First-principles data

cubic mercuric bromide (HgBr₂) [#205]
functional: r2SCAN+rVV10
formation energy: -0.50 eV/atom
experiment: HgBr2 (Cmc21): formation enthalpy = -169 kJ/mol (at 298 K)

NaTmF4 [P4/nbm]
functional: DFT (r2SCAN)
formation energy: -4.04 eV/atom

tetragonal KTl₃Cl₄ [#123]
functional: r2SCAN+rVV10
formation energy: -1.47 eV/atom

tetragonal LiLa₂Zn₂ [#127]
functional: DFT (r2SCAN)
formation energy: -0.20 eV/atom

orthorhombic NaCrCl₃ [#62]
functional: r2SCAN+rVV10
formation energy: -1.71 eV/atom

Pb2MnNbO6 [P21/c]
functional: r2SCAN+rVV10
formation energy: -2.11 eV/atom

CoSiO3 [C2/c]
functional: r2SCAN+U
formation energy: -2.37 eV/atom

rhombohedral Tm₂SiI₂ [#166]
functional: optB86b-vdW
formation energy: -1.14 eV/atom

tetragonal Ba₂MnI₂F₄ [#139]
functional: r2SCAN+rVV10
formation energy: -2.95 eV/atom

tetragonal KEuCr₂O₆ [#123]
functional: DFT (r2SCAN)
formation energy: -2.41 eV/atom

tetragonal Ti₂V₇Fe [#123]
functional: DFT (r2SCAN)
formation energy: -0.04 eV/atom

rhombohedral sodium azide (NaN₃) [#166]
functional: r2SCAN+rVV10
formation energy: -0.17 eV/atom
experiment: formation enthalpy = 21.7 kJ/mol (298.15 K)

tetragonal Cs₂PdBr₅ [#123]
functional: HSEsol
formation energy: -1.24 eV/atom

quaternary Heusler MnCoRhSn
functional: DFT (r2SCAN)
formation energy: -0.37 eV/atom

tetragonal CsAuBrCl₂ [#140]
functional: r2SCAN+rVV10
formation energy: -1.23 eV/atom

orthorhombic SrY₂BeO₅ [#46]
functional: DFT (r2SCAN)
formation energy: -3.27 eV/atom

tetragonal FeCoPt₂ [#123]
functional: DFT-PBE
formation energy: -0.18 eV/atom

tetragonal KCoFeS₂ [#119], no spin
functional: DFT (r2SCAN)
formation energy: -0.59 eV/atom

hexagonal lanthanum chloride (LaCl₃) [#194]
functional: r2SCAN+rVV10
formation energy: -2.64 eV/atom
experiment: LaCl3 (P63/m): formation enthalpy = -2.7782 eV/atom (298 K)

orthorhombic La₂Ti₃O₉ [#65]
functional: DFT (r2SCAN)
formation energy: -3.54 eV/atom

tetragonal LiMn₂SbTe [#99]
functional: DFT (r2SCAN)
formation energy: -0.53 eV/atom

tetragonal Tl₂AlCrF₆ [#139]
functional: r2SCAN+U
formation energy: -2.64 eV/atom

rhombohedral cesium tetrathioantimonate (Cs₃SbS₄) [#161]
functional: DFT (r2SCAN)
formation energy: -1.09 eV/atom

monoclinic aluminum selenide (Al₂Se₃) [#4]
functional: HSEsol
formation energy: -0.98 eV/atom
experiment: Al2Se3 (phase not stated): formation enthalpy = -135.5 kcal/mol (298 K, combustion microbomb calorimetry)